compound	space group	case	method	result	experimental value
Li₂AlMoO₄	P2/c	-	r2SCAN+U	formation enthalpy -2.5 eV atom⁻¹	-
Ca₂YTaO₆	P2₁/c	-	PBE	volume per atom 13 A^3/atom	-
cubic strontium zirconium oxide	-	-	r2SCAN	r2SCAN high-frequency relative permittivity 4.20	-
Co₂VO₄	Imma	-	r2SCAN+U	ρ 5.22 g cm⁻³; decomposition energy (negative if stable) -9 meV atom⁻¹	-
MnCo₆ZnH₂	Fm3̄m	-	PBE	volume per atom 9 A^3/atom	-
CsHSe	P4/nmm	-	r2SCAN	ρ 3.98 g cm⁻³; decomposition energy (negative if stable) 21 meV atom⁻¹; E_coh per atom 2.69 eV atom⁻¹	-
double perovskite La₂FeIrO₆	-	-	r2SCAN	formation enthalpy -2.5 eV atom⁻¹	-
Ca₂CdIrO₆	R3̄	-	r2SCAN	volume per atom 13 A^3/atom	-
Hg2MnPt3Se6	P-3m1	-	r2SCAN	calculated energy band gap 0.0 eV	-
LuAuTe₂	P3̄m1	-	r2SCAN+rVV10	ρ 9.62 g cm⁻³; decomposition energy (negative if stable) 166 meV atom⁻¹; E_coh per atom 4.14 eV atom⁻¹	-
LiMgFeF₆	Pc	-	r2SCAN+U	net magnetic moment μ 0.0 μB per atom	-
MnCo₃	Fm3̄m	-	r2SCAN	maximum magnetic moment on an individual atom 3.36 μ_B; magnetization 2.30 T; Fermi-level spin polarization magnitude 55 %; energetic preference for ferromagnetism over the lowest-lying alternative ordering 218 meV per magnetic atom	Co0.75Mn0.25 (alloy, Fm-3m): ordered moment = 0.6 μB (for Co, average moment), saturation moment per atom = 0.5 μB (magnetisation)
CaCuGe	P6₃/mmc	no spin	r2SCAN	formation enthalpy -0.5 eV atom⁻¹	-
indium(I) bromide	Cmcm	-	a fit to the RPA's screening (on r2SCAN's bands)	screening parameter 1.14 Å⁻¹	-
AsTeI	P3m1	-	r2SCAN+rVV10	calculated minimum direct energy gap 1.25 eV	-
Rb₂PtAs₂	Cmcm	-	PBE0	E_g^PBE0 1.93 eV	-
YCuOS	P4/nmm	-	r2SCAN	volume per atom 15 A^3/atom	-
stannite Cu2HgSnSe4	I-42m	-	r2SCAN+rVV10	calculated energy band gap 0.0 eV	band gap = 0.17 eV (stannite, 300 K, direct)
Na₄FeO₅	P1̄	-	r2SCAN+U	net magnetic moment μ 0.0 μB per atom	-
6H-rubidium magnesium hydride	-	-	r2SCAN+rVV10	ρ 2.66 g cm⁻³; decomposition energy (negative if stable) -19 meV atom⁻¹; E_coh per atom 2.29 eV atom⁻¹	-
Mg₅Au₆Sn₉	R3m	-	r2SCAN	ρ 8.17 g cm⁻³; E_coh per atom 3.26 eV atom⁻¹; N(E_F) 0.321 per eV per atom	-
NaBaInAs₂	I4̄m2	-	HSE06	calculated energy band gap 0.3 eV	-
lithium hexafluorophosphate	P4₂nm	-	r2SCAN	ρ 2.95 g cm⁻³; decomposition energy (negative if stable) 12 meV atom⁻¹; E_coh per atom 4.23 eV atom⁻¹	LiPF6 (R-3): density = 2.84 g/cm³
BaSmIr	P4/nmm	-	r2SCAN	formation enthalpy -0.5 eV atom⁻¹	-